crystal, space group, system, measured, theory, V/N [Å³ per atom]
Cd5STeSe3, P1, -, -, PBEsol, 28.5
tetragonal Al1 Ca3 Cd2, P4/mmm, -, -, BEEF-vdW, 28.2
cubic Bi1 In4 Sb3, P-43m, -, -, HSE06, 35.9
FrLiMgTeSe, C2221, -, -, r2SCAN, 32.1
rhombohedral Ba2 Ca1 O3 S3 Zn3, R3, -3% biaxial strain in the (0001) plane, -, MS1, 19.5
tetragonal Mo7 Ti1, P4/mmm, -, -, HISS, 15.3
orthorhombic ordered GeSe0.75Te0.25, Cmmm, -, -, HSE06, 23.2
ZnIn2ZrN4, I-4, -, -, HSE06, 14.6
stannite Ag2CdGeSe4, I-42m, -, -, PET-OMAD-S (machine-learned potential), 25.7
LaIn2BiTe4, P2/m, +2.4% biaxial strain in the (001) plane, -, HISS, 36.9
cubic Ba2 O6 Sn1 Ti1, Fm-3m, -, -, LDA, 12.9
rhombohedral Al2 Bi3 Ga1 H3 Rb3, R3, -, -, PBEsol, 27.3
monoclinic Nb7 Ta2, C2/m, +1% biaxial strain in the (100) plane, -, HSE12s, 18.0
Hg2OS, Cm, -, -, r2SCAN, 20.6
tetragonal F4 Tl2 V1, I4/mmm, +0.8% biaxial strain in the (001) plane, -, PBEsol, 16.8
orthorhombic Pb1 S2 Se1 Sn2, Cmc2_1, -, -, PET-MAD-S 1.6 (machine-learned potential), 27.8
SrPb3S4, R-3m, -1% uniaxial strain along [1-100], -, PET-OMAD-S (machine-learned potential), 26.0
Ba2CdB2O6, C2/m, +1% uniaxial strain along [010], -, r2SCAN+rVV10, 13.4
tetragonal ordered Ga0.5Al0.5N, P4/mmm, -2% biaxial strain in the (100) plane, -, rMS-RPBEl, 8.8
Li2BaSrSb2, P-4m2, -, -, HSE06, 35.9
rhombohedral Ta3 W2, R-3m, -, -, LDA, 16.5
trigonal Ag2 Cu1 Pt3, P-3m1, -1% uniaxial strain along [11-20], -, EAM (force field), 14.6
monoclinic lithium triniobate, C2/c, -, LiNb3O8 (P21/c): volume 11.40 Å³/atom (diffraction), HISS, 11.3
LaLuAg2Cu2Zn6, Imm2, -, -, PBEsol, 16.8